Computed values

Compound  Space group  Case  Functional  Volume [Å³ per atom]  experiment
GaAl<sub>2</sub>B<sub>2</sub>Sb<sub>5</sub>  R3m, no. 160  -0.5% [0001] uniaxial strain  r²SCAN  24.6  -
GaAl<sub>2</sub>N<sub>2</sub>P  P3m1, no. 156  -2.25% [11-20] uniaxial strain  r²SCAN  13.5  -
Hf2Mo  Cmcm  -  HSE12  20.1  -
CdSnSeTe  R3m, no. 160  -  PET-OMAD-S (machine-learned potential)  34.6  -
RbKCl2  Fm-3m  -  r²SCAN  28.7  -
Hf<sub>2</sub>TaNi  P4/mmm, no. 123  -  r²SCAN  17.9  -
CuBO2  I-42d  -  GGA-PBEsol  8.0  -
ordered Al<sub>1.5</sub>Ga<sub>0.5</sub>O<sub>3</sub>  Pc, no. 7  +2% [010] uniaxial strain  r²SCAN  8.7  -
ScTeBr  C2/m, no. 12  -  HSE06+D3(BJ)  32.7  -
Rb3CdH5  I4/mcm  +0.8% biaxial strain in the (001) plane  GGA-PBEsol  20.8  -
IrAgSn<sub>4</sub>  P4/mmm, no. 123  -  r2SCAN+SOC  23.4  -
MnNi<sub>2</sub>SnN  P4/mmm, no. 123  -  r2SCAN+rVV10  11.9  -
WC-type MoP  -  -  HSE  14.1  volume = 14.35 Å³/atom (diffraction)
Ru<sub>3</sub>Pt<sub>2</sub>Ni  P4/mmm, no. 123  +1.5% equibiaxial strain in (100)  r²SCAN  13.8  -
rock salt AlSb  -  -  r²SCAN  23.5  AlSb (F-43m): volume = 28.86 Å³/atom (diffraction)
Mg3ZnO4  Pmmm  -3% uniaxial strain along [010]  LDA  9.0  -
CaB2S4  Cccm  -  r²SCAN  18.0  -
ordered Ta<sub>0.5</sub>Nb<sub>0.5</sub>Co<sub>2</sub>Al<sub>3</sub>  I4/mmm, no. 139  -0.5% equibiaxial strain in (100)  r2SCAN+SOC  12.9  -
GaInAsN  P3m1  -  r²SCAN  19.0  -
ordered In<sub>0.5</sub>Ga<sub>0.5</sub>As<sub>0.25</sub>P<sub>0.75</sub>  R3m, no. 160  under an applied pressure of 0.5 GPa  SevenNet-0 (machine-learned potential)  24.1  -
MgPb<sub>2</sub>SnSe<sub>3</sub>S  Pm, no. 6  -  SCAN  26.1  -
ordered Ba<sub>2</sub>BO<sub>3</sub>Br<sub>0.5</sub>Cl<sub>0.5</sub>  P3m1, no. 156  -  r2SCAN+D3(BJ)-ATM  20.3  -
Pt  I4/mmm, no. 139  -  HSE  15.3  Pt (Fm-3m): volume = 15.09 Å³/atom (diffraction)
SrZrCu<sub>2</sub>Zn<sub>2</sub>  P-3m1, no. 164  -  r2SCAN+SOC  19.8  -